According to HSE06, CsKPtP2 (space group Cmcm) has a calculated smallest direct band-gap energy Eg,dir of 1.85 eV.
According to r²SCAN+rVV10, Cs3FeS5 (space group C2/c) has a calculated smallest direct band-gap energy Eg,dir of 0.64 eV.
According to HSE06, delafossite CuGaO2 (space group R-3m) has a calculated smallest direct band-gap energy Eg,dir of 3.88 eV. Experimentally, CuGaO2 (Pna21) has a band gap of 1.47 eV (powder, diffuse reflectance absorption edge).
According to B3LYP, rock salt CsF (space group Fm-3m) has a calculated smallest direct band-gap energy Eg,dir of 7.64 eV and a volumetric mass density of 4.35 g/cc. Measurements on CsF (Fm-3m) find a density of 4.64 g/cm³ (single crystal).
At the HSE06 level, orthorhombic F2 H3 N3 Si2 (space group Fdd2) shows a calculated smallest direct band-gap energy Eg,dir of 6.39 eV.
At the HSE06 level, scheelite-type NaReO4 shows a calculated smallest direct band-gap energy Eg,dir of 5.14 eV.
At the r²SCAN+D4 level, AlI3 (space group P21/c) shows a calculated smallest direct band-gap energy Eg,dir of 3.56 eV.
At the PBEsol level, LiGaO2 (space group P41212) shows a calculated smallest direct band-gap energy Eg,dir of 3.29 eV. As measured, LiGaO2 (orthorhombic, Pna21) has a band gap of 5.6 eV.
At the HSE06 level, orthorhombic K2 P2 Pd1 (space group Cmcm) shows a calculated smallest direct band-gap energy Eg,dir of 1.94 eV.
According to r²SCANh, tetragonal B6 Cu2 S3 (space group I4_122) has a calculated smallest direct band-gap energy Eg,dir of 2.48 eV, a volumetric mass density of 3.48 g/cc and an E_hull (compound itself excluded from the hull) of 80 meV/atom.
At the HSE06 level, orthorhombic Ba2 Be1 O3 (space group Cmcm) shows a calculated smallest direct band-gap energy Eg,dir of 4.27 eV.
According to HSE06, Cs2CaMgF6 (space group Fm-3m) has a calculated smallest direct band-gap energy Eg,dir of 9.49 eV.